Q: What does DFT-r2SCAN give for potassium oxide in Pnma, #62?
A: The hole mass (harmonic mean over directions) is 3.240 m_e.

Task: estimate the GFN1-xTB (tight binding) result for ordered Ge<sub>0.125</sub>Si<sub>0.875</sub> in P-4m2, #115 (+3% biaxial strain parallel to (001)).
Answer: calculated band gap 0.21 eV

Q: What does SOGGA11-X give for Pb<sub>5</sub>SSe<sub>2</sub>Te<sub>2</sub> in R-3m, #166?
A: The calculated smallest direct gap is 2.202 eV.

Q: What does PET-OMAD-S (machine-learned potential) give for HfTe in P-6m2, #187?
A: The bulk modulus is 114 GPa.

Q: What does vdW-DF-cx give for ScTa<sub>5</sub> in Cmmm, #65 (lattice fixed to that of ScMo<sub>5</sub>)?
A: The density of states within about 0.2 eV of the Fermi level is 1.387 states/eV per atom.

Task: estimate the DFT-HSE06 result for h-boron nitride in P6<sub>3</sub>/mmc, #194 (2 GPa).
Answer: calculated smallest direct gap 5.847 eV
In the lab, BN (hexagonal layered, P63/mmc) shows a smallest direct gap of 6.36 eV (film, 300 K, photocurrent excitation spectroscopy).

Q: What does optB88-vdW give for rhombohedral germanium telluride (remark: doubtful: it includes the strain energy of another functional's geometry)?
A: The formation energy is -0.14 eV per atom.
As measured, GeTe (R3m) has a formation enthalpy of -7.8 kcal/mol (298 K).

Q: What does WC give for B<sub>4</sub>P<sub>2</sub>AsSb in P3m1, #156 (remark: doubtful: the gap is so narrow that the bands may be inverted)?
A: The mean electron effective mass is 0.35 electron masses.

Q: What does DFT-PBEsol give for Ca2HfVSb4 in P2/m (remark: without LO-TO splitting)?
A: The highest zone-center phonon frequency is 214 cm⁻¹.

Q: What does DFT-r2SCAN give for Ti<sub>2</sub>CuHg in P4/mmm, #123 (remark: doubtful: the cells may be in different spin or electronic states, so their differences needn't come from the stated change)?
A: The density of states within about 0.4 eV of the Fermi level is 1.111 states/eV per atom and the energy of mixing from TiHg and TiCu in the P4/mmm structure is 55.62 meV/atom.

Q: What does DFT-r2SCAN give for Hf<sub>2</sub>AlC in R-3m, #166?
A: The density of states within about 0.2 eV of the Fermi level is 0.248 states/eV per atom and the mean Fermi velocity is 6.440 10⁵ m/s.

Task: estimate the SOGGA11 result for AgCuSc<sub>2</sub>S<sub>4</sub> in I-42m, #121.
Answer: mean electron effective mass 2.33 electron masses

Q: What does DFT-r2SCAN give for BaAg<sub>2</sub>As<sub>4</sub> in Fddd, #70 (remark: doubtful: the gap is so narrow that the bands may be crossed or inverted)?
A: The calculated smallest direct gap is 0.655 eV.

Q: What does DFT-HSE06 give for Lu<sub>2</sub>NiZn in Amm2, #38?
A: The calculated band gap is 0.00 eV.

Task: estimate the DFT (LDA) result for Rh<sub>3</sub>Al<sub>2</sub>In in P4/mmm, #123 (remark: doubtful: it includes the strain energy of another functional's geometry).
Answer: formation energy -0.88 eV per atom

Task: estimate the SevenNet-0 (machine-learned potential) result for PtZnAgSb in F-43m, #216.
Answer: formation energy -0.02 eV per atom

Q: What does SevenNet-l3i5 (machine-learned potential) give for Hf<sub>2</sub>GeN in P6<sub>3</sub>/mmc, #194?
A: The formation energy is -1.26 eV per atom.

Task: estimate the DFT-r2SCAN result for α-rubidium azide.
Answer: lowest optical phonon at the zone centre (negative if imaginary) 67.88 cm⁻¹, mean electronic relative permittivity 2.460, long-wavelength refractive index (mean over directions) 1.568 and birefringence (extraordinary less ordinary index) -0.197

Task: estimate the DFT-r2SCAN result for ScInGa<sub>2</sub>N<sub>4</sub> in P2/m, #10 (uniaxially strained by +2% along [001]).
Answer: energy relative to the unstrained cell 3.794 meV/atom and uniaxial stress, positive in tension 5.625 GPa

Q: What does ωB97X give for Rb<sub>2</sub>Ag<sub>2</sub>SeTe in P-6m2, #187?
A: The volume is 32.8 Å³ per atom.

Task: estimate the DFT-PBEsol result for MgGe<sub>4</sub>Se<sub>5</sub> in C2/m, #12.
Answer: bulk modulus 65 GPa

Task: estimate the PET-OMat-S (machine-learned potential) result for RuGa2 in Fddd (at 9 GPa).
Answer: volume 13.7 Å³ per atom

Q: What does vdW-DF3-opt1 give for CaNi3Al2 in P6/mmm (remark: doubtful)?
A: The density of states within about 0.2 eV of the Fermi level is 0.391 states/eV per atom.

Q: What does DFT-PBEsol give for ordered Cd<sub>0.2</sub>Zn<sub>0.8</sub>S in R3m, #160 (lattice fixed to that of CdZn<sub>4</sub>Se<sub>5</sub>)?
A: The calculated smallest direct gap is 1.135 eV.
Experimentally, Cd0.2Zn0.8S (alloy, F-43m) has a band gap of 3.25 eV (film, 190 nm, optical absorption).